{"formula": "Tl3AsS3", "sg": "R3m", "case": "(01-12) surface", "xc": "r2SCAN+rVV10", "surface energy [J/m²]": 0.3}
{"formula": "BaSrLuBiO6", "sg": "F-43m", "xc": "MPB, on r2SCAN with the gap of HSE06", "shortest wavelength at which a waveguide's dispersion is anomalous [nm]": 718}
{"formula": "DyVO4", "sg": "I41/a", "xc": "r²SCAN", "highest vibration at Γ, without the longitudinal shift [cm⁻¹]": 850, "scattering efficiency of the strongest Raman line between 120 and 400 cm⁻¹ [10⁻⁹ per cm and steradian]": 312.0, "share of the strongest Raman line between 120 and 400 cm⁻¹ in the spectrum's area [%]": 18, "scattering efficiency of all the Raman lines between 120 and 400 cm⁻¹, longitudinal ones aside [10⁻⁹ per cm and steradian]": 832.0, "lab value": "highest zone-centre phonon = 825 cm⁻¹ (Raman)"}
{"formula": "orthorhombic Sc2SeS2", "sg": "#70", "xc": "HSE06", "calculated least direct gap [eV]": 1.62, "density [g/cm³]": 3.47, "energy above competing phases [meV/atom]": 1}
{"formula": "ZnInAsTe", "sg": "R3m", "xc": "derived from AMSET without the carriers' screening of phonons (r2SCAN's bands fitted to HSE06's, with spin-orbit coupling), and from the phonons' Boltzmann equation (r2SCAN+rVV10)", "peak figure of merit with holes at 600 K for the lattice scaled from 300 K": 0.193}
{"formula": "orthorhombic NaMoN2", "sg": "#61", "xc": "HSE06", "calculated band gap [eV]": 0.0}
{"formula": "cubic CaIn2O4 (calcium indium oxide)", "sg": "#227", "xc": "HSE06", "net magnetic moment [μB per atom]": 0.0}
{"formula": "tetragonal TiW7", "sg": "#123", "xc": "r²SCAN", "formation energy [eV per atom]": -0.1}